| crystal | symmetry | case | functional | remark | result | measured |
|---|---|---|---|---|---|---|
| CrAl | Fd-3m | - | HSE06 | - | calculated widest gap near the Fermi level 0.229 eV; calculated gap between filled and empty levels 0.229 eV; largest spin moment on one atom 3.345 μB | - |
| Ag2GaAlO4 | I-4 | - | vdW-DF-cx+U | - | calculated widest gap near the Fermi level 0.370 eV; calculated gap between filled and empty levels 0.370 eV | - |
| Ba8AgAs5 | I-4 | neutral silver-on-arsenic antisite (site 2 of 2), cell size N_atoms = 28 | r2SCAN50 | doubtful | calculated widest gap near the Fermi level 2.324 eV; calculated gap between filled and empty levels 2.324 eV | - |
| Hg2Zn2S3Se | Pm | neutral sulfur monovacancy (site 2 of 3), cell size N_atoms = 32 | GW (G0W0@r2SCAN) | - | calculated widest gap near the Fermi level 1.496 eV; calculated gap between filled and empty levels 1.496 eV | - |
| AgCo2GaF8 | Cmmm | - | HSEsol | not the ground state | calculated widest gap near the Fermi level 3.105 eV; calculated gap between filled and empty levels 3.105 eV; largest spin moment on one atom 2.788 μB | - |
| Cu2ZnGeS3Te | Cm | silver atom occupying a copper lattice site, 1 in every 8 substituted | r2SCAN | - | calculated widest gap near the Fermi level 0.433 eV; calculated gap between filled and empty levels 0.433 eV | - |
| gadolinium aluminate perovskite | - | - | DD-PBE0 | - | calculated widest gap near the Fermi level 7.243 eV; calculated gap between filled and empty levels 7.243 eV; largest spin moment on one atom 6.929 μB | optical gap = 7.08 eV (host exciton energy), ordered moment = 6.1 μB (for Gd, below 0.83 of the Néel temperature, neutron diffraction) |
| CsRb2YI6 | R3 | bromine atom occupying an iodine lattice site (site 1 of 2), 1 in every 18 substituted | HSE06 | - | calculated widest gap near the Fermi level 4.704 eV; calculated gap between filled and empty levels 4.704 eV | - |
| lithium cyanide | Pnma | magnesium atom occupying a lithium lattice site, 1 in every 16 substituted | HISS | - | calculated widest gap near the Fermi level 6.878 eV; calculated gap between filled and empty levels 1.042 eV; net spin moment of the cell 1 μB; largest spin moment on one atom 0.056 μB | - |
| ReOF2 | - | neutral oxygen monovacancy in a sheet, cell size N_atoms = 32 | BEEF-vdW | - | calculated widest gap near the Fermi level 0.410 eV; calculated gap between filled and empty levels 0.410 eV | - |
| Cu2ZnSiSTe3 | Cm | cadmium atom occupying a zinc lattice site, 1 in every 4 substituted | DD-r2SCANH | - | calculated widest gap near the Fermi level 1.129 eV; calculated gap between filled and empty levels 1.129 eV | - |
| ZnAl4GeN6 | Cm | phosphorus atom occupying a nitrogen lattice site (site 4 of 4), 1 in every 18 substituted | HSE06 | - | calculated widest gap near the Fermi level 3.414 eV; calculated gap between filled and empty levels 3.414 eV | - |
| Al2PBi | I-42d | - | AM05 | - | calculated widest gap near the Fermi level 0.886 eV; calculated gap between filled and empty levels 0.886 eV | - |
| wolframite-type nickel molybdate | - | lead atom occupying a nickel lattice site, 1 in every 4 substituted | HSE06 | not the ground state | calculated widest gap near the Fermi level 2.252 eV; calculated gap between filled and empty levels 2.252 eV; net spin moment of the cell 6 μB; largest spin moment on one atom 1.770 μB | undoped NiMoO4 (P2/c): band gap = 1.7 eV (polycrystal, 295 K, optical reflectance edge) |
| Li2MgGeTe4 | I-4 | antimony atom occupying a tellurium lattice site, 1 in every 16 substituted | HSE12s | - | calculated widest gap near the Fermi level 1.016 eV; calculated gap between filled and empty levels 1.016 eV; net spin moment of the cell 1 μB; largest spin moment on one atom 0.344 μB | - |
| CuFeI4 | C2 | - | HSE06 | - | calculated widest gap near the Fermi level 1.865 eV; calculated gap between filled and empty levels 1.865 eV; largest spin moment on one atom 3.818 μB | - |
| CdZn5Te6 | R3 | gallium atom occupying a zinc lattice site (site 3 of 3), 1 in every 20 substituted | HSE06 | - | calculated widest gap near the Fermi level 1.378 eV; largest spin moment on one atom 0.193 μB | - |
| Sn4Ge4SSe7 | Pm | neutral tin monovacancy (site 2 of 3), cell size N_atoms = 32 | r2SCAN0 | - | calculated widest gap near the Fermi level 1.249 eV; calculated gap between filled and empty levels 1.249 eV | - |
| Cs6Na2Pb7Sb | P1 | well-separated dopants | r2SCAN+rVV10 | - | calculated widest gap near the Fermi level 0.263 eV; calculated gap between filled and empty levels 0.000 eV | - |
| Sb4STe5 | - | phosphorus atom occupying a tellurium lattice site (site 3 of 3) in a sheet, 1 in every 10 substituted | HSE06 | - | calculated widest gap near the Fermi level 0.574 eV; calculated gap between filled and empty levels 0.000 eV | - |
| Au2BrI | - | sulfur atom occupying an iodine lattice site in a sheet, 1 in every 9 substituted | PBEsol | - | calculated widest gap near the Fermi level 1.659 eV; calculated gap between filled and empty levels 0.000 eV | - |
| Rb2PbTe2 | Ibam | - | CAM-B3LYP | - | calculated widest gap near the Fermi level 4.113 eV; calculated gap between filled and empty levels 4.113 eV | - |
| indium sulfide | Pbam | bromine atom occupying a sulfur lattice site (site 2 of 3), 1 in every 24 substituted | rVV10 | - | calculated widest gap near the Fermi level 0.759 eV; calculated gap between filled and empty levels 0.000 eV | undoped In2S3 (β, I41/amd): band gap = 2.0 eV |
| Cu2CdSiS3Te | Cm | P substituting for S (site 1 of 2), 1 in 12 | PBEsol+D3 | - | calculated widest gap near the Fermi level 0.464 eV; calculated gap between filled and empty levels 0.000 eV | - |